formula & space group & system & theory & remark & result & observed \\
\hline
MoO3 (molybdic oxide) & - & sheet, ε_biax = +1.6% in plane & GGA-PBE & - & calculated band-gap energy 2.2 eV & - \\
orthorhombic NbMo & Cmmm, No. 65 & - & GGA-PBEsol & - & volume per atom 16 Å³/atom & - \\
SnSiO4 & Cc & -1.2% uniaxial strain along [010] & r²SCAN & - & m_e* 0.52 mₑ & - \\
orthorhombic Fe2S2O9 & Fdd2, No. 43 & - & PBE+U & - & volume per atom 17 Å³/atom & - \\
ε-InSe & P-6m2 & -0.8% biaxial strain in the (0001) plane & LDA & - & softest optical mode frequency at q = 0 (negative if unstable) 17.48 cm^-1 & - \\
tetragonal Th3Si2 & P4/mbm, No. 127 & (100) in-plane biaxial strain of -1% & GGA-PBEsol & without LO-TO splitting & maximum zone-center phonon frequency (no LO-TO splitting) 351 cm^-1 & - \\
rhombohedral MnNiCr2O6 & R3, No. 146 & - & r²SCAN & - & maximum site-projected spin moment 3.270 μB & - \\
PbSe (lead(II) selenide) & - & sheet & GGA-PBEsol & - & softest optical mode frequency at q = 0 (negative if unstable) 36.13 cm^-1 & - \\
tetragonal YNi2P2C & I4/mmm, No. 139 & - & PET-OMat-S (machine-learned potential) & without LO-TO splitting & maximum zone-center phonon frequency (no LO-TO splitting) 1110 cm^-1 & - \\
trigonal Fe3Co2Mn & P-3m1, No. 164 & - & AM05 & - & magnetic moment 2.1 Bohr magnetons per atom & - \\
NiSb2O4 & P42/mbc & - & PET-OMat-S (machine-learned potential) & not the ground state; doubtful: the cell isn't fully relaxed & volume per atom 16 Å³/atom & volume = 14.79 Å³/atom (diffraction) \\
B2 ZrRu & Pm-3m & -2.4% biaxial strain in the (001) plane & GGA-PBEsol & - & near-Fermi-level density of states (DOS, window half-width ≈ 0.2 eV) 0.352 states/eV per atom; average electron speed at the Fermi level 6.708 10⁵ m/s; energy relative to the unstrained structure 24.02 meV/atom; ⟨σ_∥⟩ (tension positive) -9.892 GPa & - \\
hcp ruthenium metal & - & - & PET-MAD-S 1.6 (machine-learned potential) & - & volume per atom 14 Å³/atom & volume = 13.55 Å³/atom (diffraction) \\
trigonal AuGaOS & P3m1, No. 156 & - & GGA-PBEsol & - & volume per atom 16 Å³/atom & - \\
Mn4N & Pm-3m & +2.4% biaxial strain in the (111) plane, other dimensions held & GGA-PBE & doubtful & density of states at the Fermi energy 1.141 states/eV per atom; spin polarization near E_F 59.46 %; maximum site-projected spin moment 3.313 μB & unstrained Mn4N (Pm-3m): ordered moment = 0.9 μB (for Mn, face-centre Mn site, antiparallel to corner Mn) \\
trigonal PbHgSe2 & P3m1, No. 156 & - & HSE06@PBE & - & calculated band-gap energy 0.9 eV & - \\
tetragonal Ge2HfSnO6 & P4/m, No. 83 & - & MACE-MPA-0 (machine-learned potential) & - & bulk modulus B_0 158 GPa & - \\
monoclinic LiBiHf2O6 & C2/m, No. 12 & +1.6% biaxial strain parallel to (001), zero out-of-plane strain & GGA-PBE & - & reciprocal of the direction-averaged inverse hole effective mass 2.165 mₑ; energy relative to the unstrained structure 3.462 meV/atom; ⟨σ_∥⟩ (tension positive) 2.519 GPa & - \\
B2 caesium bromide & - & at a pressure of 3 GPa & PBEsol+D3 & - & calculated lowest direct band-gap energy E_dir 4.702 eV & CsBr (CsCl type, Pm-3m) at ambient pressure: band gap = 7.3 eV (mostly low-temperature values) \\
trigonal ZrVS4 & P-3m1, No. 164 & (0001) in-plane biaxial strain of -0.5% & PBE+D3(BJ) & doubtful & near-Fermi-level density of states (DOS, window half-width ≈ 0.2 eV) 0.275 states/eV per atom; spin polarization near E_F 74.09 % & - \\
RbCd4As3 & R-3m & +1% biaxial strain in the (0001) plane & PET-OMat-S (machine-learned potential) & - & energy relative to the unstrained structure 1.327 meV/atom; ⟨σ_∥⟩ (tension positive) 0.746 GPa & - \\
orthorhombic TiNbO4 & Pmn21, No. 31 & - & MACE-MPA-0 (machine-learned potential) & - & heat of formation -2.9 eV/atom & - \\
tetragonal MnFeCo3Ni3 & P-4m2, No. 115 & (001) in-plane biaxial strain of -3% & GGA-PBEsol & doubtful: two programs disagree under PBEsol & near-Fermi-level density of states (DOS, window half-width ≈ 0.2 eV) 1.240 states/eV per atom; spin polarization near E_F -5.89 % & - \\
Pb2GeSiO8 & Cmm2 & +1% biaxial strain in the (010) plane & PET-MAD-S 1.6 (machine-learned potential) & - & volume per atom 11 Å³/atom & - \\